DFT results

[HSEsol] CaAl2Si2-type BaMg2As2: calculated band gap = 1.66 eV
[PBE0] cristobalite-like boron phosphate: calculated band gap = 10.13 eV
[PBE0@PBE] Mg3HgSe4 [P-43m]: calculated band gap = 3.03 eV
[GW (G0W0@PBE)] B2AlN3 [I-4m2]: calculated band gap = 4.58 eV
[PBEsol] CaIr2 [Fd-3m], constrained to the SrIr2 lattice: calculated band gap = 0.00 eV [experiment: unstrained CaIr2 (Fd-3m): band gap 0 eV (a metal, no gap)]
[RPBE] antifluorite sodium selenide, -0.5% biaxial strain parallel to (111): calculated band gap = 2.13 eV
[HSE06] ordered Ga0.5In0.5N [R-3m]: calculated band gap = 1.76 eV [experiment: Ga0.5In0.5N (alloy, wurtzite, P63mc): band gap 1.75 eV (film, 295 K, optical absorption)]
[r2SCAN] SrMg2Sb2 [P-3m1], -2% biaxial strain parallel to (0001): calculated band gap = 1.31 eV